With DFT-PBEsol, we obtain for a freestanding sheet of GeS (remark: doubtful) a lattice parameter b of 3.984 Å.
Calculations on Ga₄PAs₃ [R3m] with DFT-r2SCAN yield a cell volume per atom of 22.1 A^3/atom.
With PET-OMat-S+D3(BJ) (machine-learned potential), we obtain for antifluorite Na₂O (uniaxial strain ∥ [111]: +2.4%) a cell volume per atom of 13.9 A^3/atom. When unstrained Na2O (Fm-3m) is measured, the volume is 14.25 Å³/atom (diffraction).
With DFT (LDA), we obtain for villiaumite (NaF) (uniaxial strain ∥ [110]: -2%) an energy relative to the unstrained structure of 1.227 meV/atom and a uniaxial stress (+ tensile, − compressive) of -1.721 GPa.
With MACE-MPA-0 (machine-learned potential), we obtain for SnSi₂Ge₃ [Imm2] (+2.4% biaxial strain parallel to (001), zero out-of-plane strain) (remark: without LO-TO splitting) a maximum zone-center phonon frequency (no LO-TO splitting) of 272 cm^-1.
Calculations on SnCuP₂ [I4̄2d] with DFT-PBE yield an elastic tensor component C33 of 94.04 GPa, an elastic tensor component C44 of 27.94 GPa, an isotropic Poisson ratio (VRH) of 0.370, a v_L (polycrystal) of 4.600 km/s, a S-wave velocity of the polycrystalline material of 2.090 km/s and a θ_D from elastic constants of 250.2 K.
Calculations on Ga₂TeSe [P6̄m2] (under an applied pressure of 4 GPa) with PBE+D3(BJ) yield a cell volume per atom of 24.5 A^3/atom.
Calculations on CoWGe [P6̄2m] with DFT-PBE yield an average DOS within approximately ±0.2 eV of the Fermi level of 0.957 states/eV per atom, a spin polarization near the Fermi level of -24.86 % and a maximum atom-resolved spin moment of 0.777 Bohr magnetons.
With DFT-PBEsol, we obtain for TaAlN₂O [C2/m] an E_f of -1.49 eV atom⁻¹.
With DFT-PBE, we obtain for VAlB4 [Pmmm] an average DOS within approximately ±0.2 eV of the Fermi level of 0.323 states/eV per atom, a shear modulus (VRH average) of 170.5 GPa and a modulus of elasticity (Hill average) of 413.2 GPa.
With SevenNet-0 (machine-learned potential), we obtain for Mg4Zn4S5Se3 [R3m] an E_f of -1.04 eV atom⁻¹.
Calculations on In2AsP [P-4m2] (-1.2% biaxial strain in the (001) plane) with PET-OMAD-S (machine-learned potential) yield an energy relative to the unstrained structure of 1.981 meV/atom and an average in-plane normal stress (+ tensile, − compressive) of -0.979 GPa.
With r2SCAN+rVV10, we obtain for BC8 Si a compression modulus of 94 GPa. In experiments on it, the bulk modulus is 117 GPa (Si-III (bc8), pressure derivative fixed at 5, compression).
With DFT-PBEsol, we obtain for Ir4Mn3Al [Im-3m] a lowest ω_opt(Γ) (< 0 if imaginary) of 101.2 cm^-1.
Calculations on Bi₂Mg₂Ba [P3̄m1] ((0001)-plane biaxial strain: -3%) with PET-OMAD-S+D3(BJ) (machine-learned potential) yield a lowest ω_opt(Γ) (< 0 if imaginary) of 57.29 cm^-1.
With PBE0@PBE, we obtain for a freestanding sheet of SnSe₂ (lattice parameters set to ZrSe₂ values) a computed bandgap energy of 2.00 eV.
Calculations on CdSbS₂Br [C2/m] with PET-OMAD-S (machine-learned potential) yield a cell volume per atom of 23.9 A^3/atom. Experiment gives it a volume of 24.56 Å³/atom (293 K, diffraction).
Calculations on V₂Ti₂HfN₅ [R3m] ((0001)-plane biaxial strain: +1.6%) with rev-vdW-DF2 yield an average DOS within approximately ±0.2 eV of the Fermi level of 0.641 states/eV per atom.
Calculations on Fe₃Mn [P4/mmm] with DFT (LDA) yield an E_f of 0.05 eV atom⁻¹.
Calculations on a freestanding sheet of BiTeCl (uniaxial ε = +1.6% along the shortest lattice translation) with DFT-PBEsol yield a lowest ω_opt(Γ) (< 0 if imaginary) of 93.99 cm^-1.
With DFT-PBEsol, we obtain for WLi₃Cl₆ [Fm3̄m] an average DOS within approximately ±0.2 eV of the Fermi level of 0.874 states/eV per atom.
With MACE-MPA-0 (machine-learned potential), we obtain for zinc-blende ScN [F4̄3m] a cell volume per atom of 14.7 A^3/atom. As measured, ScN (Fm-3m) has a volume of 11.46 Å³/atom (diffraction).
With vdW-DF-cx, we obtain for hcp Ni (ferromagnetic) a net magnetization of 0.64 μB/atom. As measured, Ni (fcc, Fm-3m) has a saturation moment per atom of 0.6 μB.
Calculations on tetragonal Mo₂N (under uniaxial strain of +1.5% in the [100] direction, other dimensions fixed) with rev-vdW-DF2 yield a computed bandgap energy of 0.00 eV. Experiment gives unstrained Mo2N (phase not stated) a band gap of 0 eV (a metal, no gap).
Calculations on WMoS2Se2 [P-6m2] (-3% biaxial strain in the (0001) plane) with PET-OMAD-S+D3(BJ) (machine-learned potential) yield an energy relative to the unstrained structure of 29.71 meV/atom and an average in-plane normal stress (+ tensile, − compressive) of -9.415 GPa.
With PW91, we obtain for a sheet of VTe2 a computed bandgap energy of 0.00 eV.
With DFT-PBE, we obtain for Ge₃Si₃N₈ [C2] (remark: doubtful) a hole eff. mass (directional harmonic avg.) of 1.503 m0.
Calculations on Mg3Zr3Tl2 [Amm2] with DFT-PBE yield an average DOS within approximately ±0.2 eV of the Fermi level of 0.752 states/eV per atom.
Calculations on Co₈GeSi₇ [Cm] with MACE-MPA-0 (machine-learned potential) yield a lowest ω_opt(Γ) (< 0 if imaginary) of 59.42 cm^-1.
With DFT (LDA), we obtain for SnC3 [Pmm2] an average DOS within approximately ±0.2 eV of the Fermi level of 0.134 states/eV per atom.
With HSE06@PBE, we obtain for AlInO₃ [R3c] a computed bandgap energy of 4.04 eV.
Calculations on NbLuBa₂O₆ [Fm3̄m] with DFT-r2SCAN yield a cell volume per atom of 14.8 A^3/atom.